With r2SCAN-L, we obtain for Ta4Nb3W (P4/mmm) (+0.8% uniaxial strain along [100]) a density of states within about 0.2 eV of the Fermi level of 1.295 states/eV per atom.

With PBEsol, we obtain for LiIn7 (Fm-3m) (remark: doubtful) a density of states within about 0.2 eV of the Fermi level of 0.417 states/eV per atom.

With MVS, we obtain for Hf2W7 (P-3m1) a density of states within about 0.2 eV of the Fermi level of 0.683 states/eV per atom.

With PBEsol+SOC, we obtain for CoNi5In2 (I4/mmm) a density of states within about 0.2 eV of the Fermi level of 1.101 states/eV per atom, a largest spin moment on one atom of 1.363 μB and a largest orbital moment on one atom, in size of 0.128 μB.

With PBEsol, we obtain for ScPd6In2 (P-62m) a density of states within about 0.2 eV of the Fermi level of 0.397 states/eV per atom, a shear modulus (Hill average) of 41.02 GPa, a Young's modulus (Hill average) of 112.6 GPa, an elastic constant C11 of 232.4 GPa, an elastic constant C12 of 139.8 GPa and an elastic constant C13 of 106.8 GPa.

Calculations on MgLa3N (Pmmm) (-1% biaxial strain in the (010) plane) with r2SCAN yield a density of states within about 0.2 eV of the Fermi level of 0.970 states/eV per atom, an energy relative to the unstrained cell of 1.352 meV/atom and a mean in-plane stress, positive in tension of -0.749 GPa.

With HSE06, we obtain for ordered Cd0.5Zn0.5Pd (Fm-3m) a density of states within about 0.2 eV of the Fermi level of 0.331 states/eV per atom, a mean Fermi velocity of 9.793 10⁵ m/s, an elastic constant C11 of 113.7 GPa, an elastic constant C12 of 134.4 GPa and an elastic constant C44 of 52.75 GPa.

Calculations on Ti2Ag2CoCuAl2 (P-4m2) with PBEsol yield a density of states within about 0.2 eV of the Fermi level of 0.587 states/eV per atom, a spin polarisation near the Fermi level of -10.10 %, a magnetocrystalline anisotropy (positive for an easy axis) of 0.001 meV/atom, a magnetocrystalline anisotropy per volume (positive for an easy axis) of 0.016 MJ/m³, an orbital moment of the most magnetic element of 0.024 μB and a shear modulus (Hill average) of 35.88 GPa.

With TM, we obtain for Nb3Au2 (I4/mmm) (+1% biaxial strain in the (001) plane, other dimensions held) a density of states within about 0.2 eV of the Fermi level of 0.682 states/eV per atom.

Calculations on NbPd2 (Immm) (+2.4% biaxial strain in the (001) plane, other dimensions held) with HSE06 yield a density of states within about 0.2 eV of the Fermi level of 0.501 states/eV per atom, a mean Fermi velocity of 6.453 10⁵ m/s, an energy relative to the unstrained cell of 25.31 meV/atom and a mean in-plane stress, positive in tension of 10.31 GPa.

Calculations on Co2Pt4AuNi (P4mm) with r2SCAN yield a density of states within about 0.2 eV of the Fermi level of 0.817 states/eV per atom, a spin polarisation near the Fermi level of -60.76 % and a largest spin moment on one atom of 2.199 μB.

Calculations on W3MoSi2 (Fmm2) with LDA yield a density of states within about 0.2 eV of the Fermi level of 0.616 states/eV per atom.

Calculations on Ti3Ag3Co2 (R-3m) with PBEsol yield a density of states within about 0.2 eV of the Fermi level of 1.155 states/eV per atom.

Calculations on VPtS2Se2 (Pm) with vdW-DF-cx yield a density of states within about 0.2 eV of the Fermi level of 0.367 states/eV per atom, a spin polarisation near the Fermi level of 69.94 % and a largest spin moment on one atom of 1.057 μB.

With optPBE-vdW, we obtain for ordered W1.5Mo1.5Pt (P-4m2) (+1.2% biaxial strain in the (001) plane) a density of states within about 0.2 eV of the Fermi level of 0.862 states/eV per atom, an energy relative to the unstrained cell of 3.831 meV/atom and a mean in-plane stress, positive in tension of 3.327 GPa.

Calculations on RuCoCuAl (P4mm) (+1.5% shear strain between [001] and [110]) with PBEsol yield a density of states within about 0.2 eV of the Fermi level of 1.169 states/eV per atom, a mean Fermi velocity of 2.591 10⁵ m/s, a spin polarisation near the Fermi level of -38.55 %, a largest spin moment on one atom of 1.055 μB, an energy relative to the unstrained cell of 1.286 meV/atom and a shear stress of 2.276 GPa.

Calculations on La4NiPdN4 (Cmmm) with PBEsol+SOC yield a density of states within about 0.2 eV of the Fermi level of 0.217 states/eV per atom.

With LDA, we obtain for Hf2NbSe6 (C2/m) (on the lattice of Hf2VSe6) a density of states within about 0.2 eV of the Fermi level of 0.374 states/eV per atom.

Calculations on ZrAu3 (Pmmn) (+1.5% biaxial strain in the (010) plane) with HSE06 yield a density of states within about 0.2 eV of the Fermi level of 0.402 states/eV per atom, an energy relative to the unstrained cell of 5.081 meV/atom and a mean in-plane stress, positive in tension of 3.019 GPa.

With r2SCAN+SOC, we obtain for Lu3C2 (P-3m1) (on the lattice of Sc3C2) a density of states within about 0.2 eV of the Fermi level of 0.620 states/eV per atom.

Calculations on Ca2Ir4ZnGe3 (P-4m2) with r2SCAN+rVV10 yield a density of states within about 0.2 eV of the Fermi level of 0.329 states/eV per atom.

Calculations on CdNi5 (P-62m) with MS-PBEl yield a density of states within about 0.2 eV of the Fermi level of 1.187 states/eV per atom, a spin polarisation near the Fermi level of -68.45 % and a largest spin moment on one atom of 0.642 μB.

With TM, we obtain for TaCo2Al (Fm-3m) a density of states within about 0.2 eV of the Fermi level of 0.230 states/eV per atom, a mean Fermi velocity of 4.407 10⁵ m/s, a spin polarisation near the Fermi level of 99.98 % and a largest spin moment on one atom of 1.058 μB. In experiments on TaCo2Al (Fm-3m), the ordered moment is 0.75 μB (for Co).

Calculations on PtTaNbTe6 (Cm) (+3% biaxial strain in the (001) plane) with HSE12s yield a density of states within about 0.2 eV of the Fermi level of 0.186 states/eV per atom.